Formula; Symmetry; System; experiment; Theory; Remark; Calculated band gap [eV]
C6H8FNSe2; P41; -; -; HSE06+D3; -; 3.91
SnTe; P63/mmc; on the lattice of PbTe; unstrained SnTe (Fm-3m): band gap 0.2 eV; HSE12s; -; 0.00
C2H3AgClN; P21/m; at 0.5 GPa; -; HSE06+D3; -; 4.52
Lu2SSe2; Immm; -; -; HSE; -; 1.80
BiSCl; Pnma; on the lattice of BiSBr; unstrained BiSCl (Pnma): band gap 1.9 eV (powder); PBE0@PBE; -; 3.25
HfCu2Cs2Se4; C2; -; -; HSE12s; -; 0.96
AuPt4Mn5; P4/mmm; spins ferromagnetic; -; BLYP; -; 0.00
Ge5MoRh4; P4/mmm; -; -; r²SCAN; -; 0.00
AgPt5Se; P4/mmm; -; -; r²SCAN+rVV10; -; 0.00
CS2; P42/mnm; -; -; HSE06+D3; -; 4.07
Au4Si2TeSe5; Cm; -; -; GGA-PBEsol; -; 0.00
Al6YBN8; P3m1; -; -; rev-vdW-DF2; -; 2.68
TeBr; C2/m; -; -; DFT-LDA; -; 0.59
Al5Ir2NiCo2; P1; P1 order; -; HSEsol; -; 0.00
TaNaO3; Pnma; at 3 GPa; TaNaO3 (perovskite, Pnma) at ambient pressure: band gap 4.0 eV (approximate); GGA-PBEsol; -; 2.43
TaFePb2O6; Pmm2; -; -; mBEEF; not the ground state; 0.21
In3MgIr; Pm-3m; -; -; AM05; -; 0.00
Bi4CaSrBa2Li4; C2/m; -; -; r²SCAN; -; 0.68
Dy2O3; P-3m1; on the lattice of Pm2O3; unstrained Dy2O3 (Ia-3): band gap 5.0 eV; r²SCAN; -; 0.57
GeSi5; C222; +1.5% biaxial strain in the (001) plane; -; evGW0@r²SCAN; -; 0.87
PbFeSr2O6; I4/m; -; -; r²SCAN-L; not the ground state; 0.00
AlCoIrTi; F-43m; -; -; r²SCAN+rVV10; -; 0.00
Y2Sb; P4/nmm; -; -; r²SCAN; -; 0.00
Ti4AsSb2Bi; P2/m; on the lattice of Sc4AsSb2Bi; -; GGA-PBEsol; -; 0.00
Sr2RhPtSi2; P-4m2; on the lattice of Sr2RhCoSi2; -; HSE; -; 0.00
AgCsS3; C2/c; +2% biaxial strain in the (001) plane, other dimensions held; -; GW (G₀W₀@PBEsol); -; 2.85
ordered Hg0.5Cd0.5Te; P-4m2; -; -; HSE; -; 0.73
HP1-SiS2; -; -3.6% uniaxial strain along [001], other dimensions held; -; GLLB-SC; -; 5.32
Ge2Si5C5Sn2; R3m; -; -; r²SCAN; -; 0.00
Ba2Pd2SeS3; C2; -; -; DFT-LDA; -; 0.24
anatase HfO2; I41/amd; -; HfO2 (monoclinic, P21/c): band gap 5.7 eV; PBEsol+SOC; -; 4.35
SnTi2; P63/mmc; +3.6% shear strain between [1-100] and [0001]; -; DFT-LDA; -; 0.00